Within PBEsol, Al3 Cu1 in C2/c, no. 15 is found to have an electronic density of states near the Fermi level (within about 0.2 eV) of 0.347 states/eV per atom.
Within PET-OMat-S (machine-learned potential), CdIn4Sb4S in R3m is found to have a stiffness matrix element C44 of 13.72 GPa, a Hill-averaged Poisson ratio of 0.323, a longitudinal acoustic velocity (polycrystalline average) of 3.394 km s⁻¹, a transverse sound velocity v_t of the polycrystalline aggregate of 1.736 km s⁻¹ and a θ_D from elastic constants of 177.5 K.
Within vdW-DF-C09, sulfurous anhydride in P212121, no. 19 (P = 2 GPa) (remark: without LO-TO splitting) is found to have a highest Γ-point phonon frequency of 1193 cm-1. In experiments on SO2 (Aea2) at ambient pressure, the highest zone-centre phonon is 1322 cm⁻¹ (infrared absorption).
Ga2 Ru3 Sr1 in P6/mmm, no. 191 was studied in PBEsol, where its electronic density of states near the Fermi level (within about 0.2 eV) equals 1.023 states/eV per atom, its spin polarization near the Fermi level equals -16.08 %, its Hill-averaged shear modulus G_H equals 56.34 GPa, its Hill Young's modulus E_H equals 149.6 GPa, its stiffness matrix element C11 equals 195.1 GPa and its stiffness matrix element C12 equals 114.4 GPa.
Within r2SCAN, MgTaIr2 in I4/mmm is found to have a formation energy per atom of -0.67 eV atom⁻¹.
Within vdW-DF2, Ca2AuCuP2 in P-6m2 is found to have an electronic density of states near the Fermi level (within about 0.2 eV) of 0.108 states/eV per atom.
Within PBEsol, Ge2 Ni1 Pt1 Ti2 in R3m, no. 160 (+1% [0001] uniaxial strain) is found to have a volume of 16.0 Å^3/atom.
Within r2SCAN, Ge4 Si3 Ti1 in Pm, no. 6 is found to have a volume of 20.2 Å^3/atom.
Within r2SCAN, zinc monoselenide in R3m, no. 160 ((0001)-plane biaxial strain: +2%) (remark: without LO-TO splitting) is found to have a highest Γ-point phonon frequency of 232 cm-1. When unstrained ZnSe (zinc blende, F-43m) is measured, the highest zone-centre phonon is 205 cm⁻¹ (powder, 300 K, Raman scattering).
Within HSE06, La2 Pt1 S1 in R-3m, no. 166 (using the La2PtSe cell parameters) is found to have an electronic density of states near the Fermi level (within about 0.2 eV) of 0.525 states/eV per atom and a mean carrier speed at the Fermi energy of 2.625 10⁵ m/s.
Within optB88-vdW, Ba2 Pb1 Se3 Sr1 Te1 in Pm, no. 6 is found to have a min. optical phonon freq. at Γ (imag. as negative) of 28.43 cm-1.
ordered Hf0.5Ti1.5MoPt in I4mm, no. 107 ((110)-plane biaxial strain: -1.2%) was studied in r2SCAN, where its cell length a equals 4.552 Å, its unit-cell edge length c equals 12.40 Å, its theoretical density equals 11.69 g/cm^3, its average nearest-neighbour interatomic distance equals 2.725 Å, its shortest Ti nearest-neighbour distance equals 2.689 Å and its distance from titanium to the furthest atom in its first coordination sphere equals 3.259 Å.